Cs3NdCl6 (Pbcm): theory against experiment

### Volume
| source | value | notes |
|---|---|---|
| expt. | 36.60 Å³/atom | diffraction |
| r2SCAN+rVV10 | 35.49 Å³/atom | calculated |